First-principles data

fluorite hafnium dihydride was studied in DFT-r2SCAN (remark: without LO-TO splitting), where its highest optical phonon frequency at Γ equals 1288 cm^-1.
rock-salt sodium fluoride (#225) was studied in SevenNet-l3i5 (machine-learned potential), where its volume per atom equals 13.0 Å3/atom. When NaF (Fm-3m) is measured, the volume is 12.49 Å³/atom (341 K, diffraction).
Sn7MgO8 (#160) was studied in rSCAN, where its average electron effective mass equals 0.90 m_0.
VMn2Co6Pd3 (R-3m) was studied in DFT-PBE, where its lattice constant a equals 5.248 Å and its lattice parameter c equals 18.85 Å.
Hf3ZrO8 (#111) was studied in DFT-HSE06, where its theoretical energy gap equals 6.10 eV.
PZT 50/50 (Pb2ZrTiO6) (#225) was studied in PBE0, where its theoretical min. direct gap equals 4.685 eV.
Within MACE-MPA-0 (machine-learned potential), HfNb2CN2 (#164) is found to have a G_Hill of 122.1 GPa, a polycrystalline Young's modulus (Hill) of 317.9 GPa, a C11 of 420.9 GPa, a C12 of 185.8 GPa, a C13 of 202.7 GPa and a C33 of 387.0 GPa.
Within GW (G₀W₀@PBE), BeSO4 (I-4) is found to have a theoretical min. direct gap of 10.52 eV.
ZrTaNb2N4 (#156) (+2.4% biaxial strain in the (0001) plane) was studied in DFT (LDA), where its density of electronic states g(E) within roughly 0.2 eV on either side of the Fermi level equals 0.268 states/eV per atom, its strain energy equals 26.07 meV/atom and its mean in-plane stress σ∥ (positive = tensile) equals 15.83 GPa.
Within DFT (LDA), MoSSe (#164) (+1.5% uniaxial strain along [0001]) is found to have a volume per atom of 18.3 Å3/atom.
A15 Ta3Au (Pm-3n) was studied in DFT-PBEsol, where its theoretical energy gap equals 0.00 eV. Experimentally, it has a band gap of 0 eV (A15, a metal, no gap).
zirconium germanate (ZrGeO4) (#125) was studied in DFT-PBEsol, where its average electron effective mass equals 1.03 m_0.
Within DFT-PBE, NbV2WSi8 (Pmmm) (at 2 GPa) is found to have a density of electronic states g(E) within roughly 0.4 eV on either side of the Fermi level of 0.340 states/eV per atom.
Within PBE+D3(BJ), CdZn5S6 (P3m1) is found to have an average electron effective mass of 0.18 m_0.
LiV2O4 (P21/m) (-4.5% uniaxial strain along [001]) was studied in DFT-PBE, where its magnetization M equals 0.43 Bohr magnetons per atom.
Within revPBE, Cu3AuBr4 (#139) (remark: doubtful) is found to have a density of electronic states g(E) within roughly 0.2 eV on either side of the Fermi level of 0.227 states/eV per atom.
Within PET-OMat-S (machine-learned potential), SnGe7Si4 (#8) is found to have a G_Hill of 44.78 GPa and a polycrystalline Young's modulus (Hill) of 108.2 GPa.
TiTa2W2Cr (#12) was studied in DFT-PBE, where its volume per atom equals 16.4 Å3/atom.
Within DFT-PBE, Mg2CdZnO4 (#6) (+1.6% biaxial strain in the (001) plane, other dimensions held) is found to have an average electron effective mass of 0.24 m_0.
Within MACE-MPA-0 (machine-learned potential), BaCaTi2O6 (Pm) is found to have a volume per atom of 12.7 Å3/atom.
LaAgNi (#187) was studied in vdW-DF, where its volume per atom equals 23.6 Å3/atom.
Within PET-MAD-S 1.6+D3(BJ) (machine-learned potential), alpha-boron suboxide (-1.6% uniaxial strain along [1-100]) is found to have a strain energy of 2.852 meV/atom and a uniaxial stress (tension positive) of -8.177 GPa.
WMoO6 (#25) was studied in HSE06@PBE, where its theoretical energy gap equals 1.84 eV.
LiKBr2 (#123) was studied in PBE+D3(BJ), where its formation energy per atom equals -1.71 eV/atom.